Calculated properties

compound & symmetry & case & method & remark & result & lab value \\
\hline
HfZrSe4 & C2/m & - & PBE0@PBE & doubtful: the step to a band edge, which was taken from another method's bands, may not hold here & calculated lowest direct band-gap energy E_dir 1.531 eV & - \\
Ga3AlN4 & P-43m & biaxially strained by +3% in the (110) plane & GW (G0W0 from PBE) & - & calculated lowest direct band-gap energy E_dir 3.170 eV & Ga3AlN4 (alloy, P63mc): band gap 3.95 eV (film, 106 nm, 300 K, spectroscopic ellipsometry) \\
HfZr2O6 & C2 & uniaxially strained by +1.2% along [100] & r2SCAN+rVV10 & doubtful & hole eff. mass (directional harmonic avg.) 2.175 m_0 & - \\
TiTaW & Imma & uniaxially strained by -1.2% along [001] & EAM (force field) & - & volume 18.1 A^3/atom & - \\
BiSb3Te6 & - & isolated sheet, biaxial in-plane strain ε = +1.5% & HSE06 & - & VBM depth below vacuum 5.38 eV & - \\
orthorhombic thallium monochloride & - & - & PBE & without LO-TO splitting & highest-frequency Γ mode without LO–TO splitting 100 1/cm & - \\
Sn2CdS3 & P-3m1 & - & SevenNet-l3i5 (machine-learned potential) & - & lowest zone-center optical phonon frequency (negative if imaginary) -26.48 1/cm & - \\
t-hafnium(IV) oxide & - & - & PBEsol & - & bulk modulus K 202 GPa & HfO2 (PbCl2 type, Pnma): bulk modulus 340 GPa \\
chalcopyrite zinc silicon diarsenide & I-42d & biaxially strained by -2% in the (001) plane & PBEsol & - & volume 20.9 A^3/atom & - \\
LaYV2O8 & I-4m2 & +1.12% shear deformation between [110] and [001] & optB88-vdW & - & calculated lowest direct band-gap energy E_dir 2.936 eV & - \\
cubic perovskite barium zirconium oxide & - & biaxially strained by +1.5% in the (001) plane, cell otherwise fixed & GW (G0W0 from PBEsol) & - & calculated lowest direct band-gap energy E_dir 4.910 eV & unstrained BaZrO3 (cubic perovskite, Pm-3m): smallest direct gap 4.89 eV (UV-visible transmittance) \\
CoAl (cobalt monoaluminide) & P-6m2 & - & PBE & - & Drude plasma energy ħω_p along the c axis 8.254 eV; (ρλ)_avg over directions 7.938 10⁻¹⁶ Ω m²; basal-plane ρλ 11.33 10⁻¹⁶ Ω m²; out-of-plane (c-axis) ρλ product 4.967 10⁻¹⁶ Ω m² & - \\